DFT results

Compound, Space group, Case, Method, Result, measured
As₄Cd₃HgSb₄, R3m, +1.5% biaxial strain in the (0001) plane, HSE06, "near-Fermi-level density of states (DOS, window half-width ≈ 0.4 eV) 0.339 states/eV per atom; average in-plane normal stress (+ tensile, − compressive) 0.961 GPa", -
Cu₂FeO₆Sr₃, C2/m, on the lattice of Ca3FeCu2O6, r2SCAN, "near-Fermi-level density of states (DOS, window half-width ≈ 0.4 eV) 0.129 states/eV per atom; spin polarisation in the vicinity of the Fermi level -18.83 %; largest local magnetic moment (spin contribution) 2.705 μB", -
MnRu₂Sn, R-3m, on the lattice of MnRu2Ga, HSE06, "near-Fermi-level density of states (DOS, window half-width ≈ 0.4 eV) 0.362 states/eV per atom; largest local magnetic moment (spin contribution) 3.847 μB", "unstrained MnRu2Sn (Fm-3m): ordered moment = 3.4 μB (for Mn, 15 K, neutron powder diffraction)"
Ca₂ScSe₃, C2/m, -, HSE06, "near-Fermi-level density of states (DOS, window half-width ≈ 0.4 eV) 0.324 states/eV per atom", -
ordered Ta₁.₅Nb₂.₅Au, Amm2, -, r2SCAN, "near-Fermi-level density of states (DOS, window half-width ≈ 0.4 eV) 0.926 states/eV per atom; highest Γ-point phonon frequency of the simulation cell 222.5 cm-1; Ta₄Au–Nb₄Au mixing energy (Fmmm endmembers as reference) -3.171 meV atom⁻¹", -
B₄NbZr, Pmmm, 1 + 1 superlattice, TM, "near-Fermi-level density of states (DOS, window half-width ≈ 0.4 eV) 0.255 states/eV per atom", -
OSc₂, Fddd, -, r2SCAN, "near-Fermi-level density of states (DOS, window half-width ≈ 0.4 eV) 0.610 states/eV per atom", -
InTi₅, P2/m, -, SCAN, "near-Fermi-level density of states (DOS, window half-width ≈ 0.4 eV) 1.247 states/eV per atom", -
Al₂GaV₃Zn₆, C2/m, -, SOGGA11, "near-Fermi-level density of states (DOS, window half-width ≈ 0.4 eV) 0.466 states/eV per atom", -
BaSrAu4Ag2Zn4, C2/m, at 3 GPa, r2SCAN, "near-Fermi-level density of states (DOS, window half-width ≈ 0.4 eV) 0.339 states/eV per atom", -
CuHg, R-3m, -, HSE06, "near-Fermi-level density of states (DOS, window half-width ≈ 0.4 eV) 0.218 states/eV per atom; highest Γ-point phonon frequency of the simulation cell 138.9 cm-1", -
Au₂CdCuSc₂, I4/mmm, -, HSE06, "near-Fermi-level density of states (DOS, window half-width ≈ 0.4 eV) 0.208 states/eV per atom", -